At the HISS level, a Cu5Ge(100) slab (Cmmm, No. 65) (7.3-Å-thick slab) (remark: doubtful: it includes the strain energy of another functional's geometry) shows a γ_surf of 1.30 J/m2. At the r2SCAN meta-GGA level, a BaMg2Zn2Ge2(11-20) slab (R-3m, No. 166) (6.7-Å-thick slab) shows a vacuum work function of 3.48 eV. At the MACE-MPA-0 (machine-learned potential) level, Ga_Al in ZrNiCuAl (F-43m, No. 216) (1 out of 8) shows a ΔE_sub of 0.19 eV. According to r2SCAN meta-GGA, Sr2Au4ZnAl3 (C222, No. 21) has a density of electronic states g(E) within roughly 0.4 eV on either side of the Fermi level of 0.466 states/eV per atom. According to TM, CaZnAs (C2/m, No. 12) has an electron effective mass m* of 0.39 mₑ. According to HSE06 hybrid DFT, a neutral Sc-on-Zr antisite (site 2 of 4) in ScHfZr6 (Amm2) (32-atom cell, from the pure elements) (remark: doubtful: it includes the strain energy of another functional's geometry) has a formation energy of -0.09 eV. At the DFT (PBEsol) level, CaAlAsO (P63mc, No. 186) shows an electron effective mass m* of 0.31 mₑ. At the r2SCAN meta-GGA level, a Co2Pd(10-10) slab (P-62m, No. 189) (3.9-Å-thick slab) shows a density of electronic states g(E) within roughly 0.2 eV on either side of the Fermi level of 0.738 states/eV per atom, a spin polarization near EF of -56.05 % and a maximum spin magnetic moment on a single atom of 2.234 μB. According to optB88-vdW, neutral Si_i in PtAl4Si (R-3m, No. 166) (24 atoms/cell) (remark: doubtful) has a density of electronic states g(E) within roughly 0.4 eV on either side of the Fermi level of 0.267 states/eV per atom. According to DFT (PBEsol), Ca_Gd in zircon GdVO4 (1 out of 6) has a ΔE_sub of 4.05 eV. At the HSE06 hybrid DFT level, Cu substituting for Mg in Rb2MgZn2Se4 (C2/m) (1 in 4) shows a ΔE_sub of 2.71 eV. At the r2SCAN meta-GGA level, a PtAg5(10-10) slab (P-62m, No. 189) (12.8-Å-thick slab) shows a density of electronic states g(E) within roughly 0.2 eV on either side of the Fermi level of 0.276 states/eV per atom. At the DFT-LDA level, vanadium on a lattice site in BC8 Si (1 out of 64) (remark: doubtful: it includes the strain energy of another functional's geometry) shows a ΔE_sub of 1.64 eV. According to DFT-LDA, Ga4Bi3Sb (P-43m, No. 215) has a cell volume per atom of 30.4 A^3/atom. When BaSO4 (Pnma) is measured, the volume is 14.44 Å³/atom (293 K, diffraction). According to SevenNet-0+D3(BJ) (machine-learned potential), BaSO4 (Pnma, No. 62) has a cell volume per atom of 14.7 A^3/atom. According to rev-vdW-DF2, a (10-10) thin film of Mg3Y2Au4 (around 8 Å in thickness, indices relative to the ordered structure's axes, outermost Au exchanged for Ag) (remark: doubtful) has a density of electronic states g(E) within roughly 0.2 eV on either side of the Fermi level of 0.558 states/eV per atom. According to MACE-MPA-0 (machine-learned potential), a FeNi6(100) slab (I4/mmm, No. 139) (6.1-Å-thick slab) has a γ_surf of 2.81 J/m2. According to DFT-LDA, a Pd2Al(001) slab (Pnma, No. 62) (3.9-Å-thick slab) has a calculated bandgap of 0.00 eV. According to vdW-DF3-opt1, Ti5Ta5W2 (C2/m, No. 12) has a density of electronic states g(E) within roughly 0.4 eV on either side of the Fermi level of 1.387 states/eV per atom. At the PET-OMAD-S (machine-learned potential) level, Ge substituting for In in Pd3Cu3In2 (Pmmm) (1 in 8) shows a ΔE_sub of 0.17 eV. At the r2SCAN meta-GGA level, the (010) surface of YTaN2 (Pnma) (8.0 Å film) shows a density of electronic states g(E) within roughly 0.2 eV on either side of the Fermi level of 0.360 states/eV per atom. According to DFT (PBEsol), Mg substituting for Zn in Ag3Zn2Al6 (R-3m) (1 in 8) has a ΔE_sub of -0.06 eV. At the SevenNet-0 (machine-learned potential) level, Bi_Se in PbB2Se4 (I422, No. 97) (1 out of 16) shows a ΔE_sub of 1.63 eV. According to DFT-LDA, an InGa2As2Sb(100) slab (Imm2, No. 44) (8.4-Å-thick slab) has an electron affinity χ of 3.90 eV. At the r2SCAN meta-GGA level, the (010) surface of GdSeO3Cl (Pnma) (10.5 Å film) shows a γ_surf of 0.44 J/m2. At the EAM (force field) level, Ag2Cu3 (P4/nmm, No. 129) (remark: doubtful: it relaxed to a cell whose proportions differ from the given one's by over 8%) shows an elastic stiffness constant C44 of 60.59 GPa, a ν (Hill average) of 0.379, a longitudinal sound speed in the polycrystalline material of 4.159 km/s, an isotropic aggregate VS of 1.833 km/s and a Debye temperature from elastic constants of 256.2 K. At the OFR2 level, the (100) surface of HfTi4MoN6 (C2/m) (13.6 Å film) shows a density of electronic states g(E) within roughly 0.2 eV on either side of the Fermi level of 0.376 states/eV per atom. According to r²SCAN+D3(BJ)-ATM, Pd_Sn in Au2AgIn2Sn (P-4m2, No. 115) (1 out of 4) has a density of electronic states g(E) within roughly 0.4 eV on either side of the Fermi level of 0.356 states/eV per atom. According to r2SCAN meta-GGA, Ag substituting for Au (5-fold site) in Sr2Au3Sn4Ge (C222) (1 in 9) has a density of electronic states g(E) within roughly 0.4 eV on either side of the Fermi level of 0.329 states/eV per atom. At the HSE06+D3 level, a sheet of MoSSe (Pnnm) (2 layers) shows an ionization energy of 5.76 eV. According to PET-OMat-S (machine-learned potential), AlGe2Sb (I-42d, No. 122) has an elastic stiffness constant C44 of 39.03 GPa, a Γ-point frequency of the computational cell's topmost phonon branch of 349.4 cm⁻¹, a ν (Hill average) of 0.237, an empirical Vickers hardness estimate of 4.775 GPa, a longitudinal sound speed in the polycrystalline material of 4.528 km/s and an isotropic aggregate VS of 2.658 km/s. According to HSE06 hybrid DFT, ordered Mg0.5Cd0.25Zn0.25Te (Cm, No. 8) has a calculated bandgap of 2.35 eV.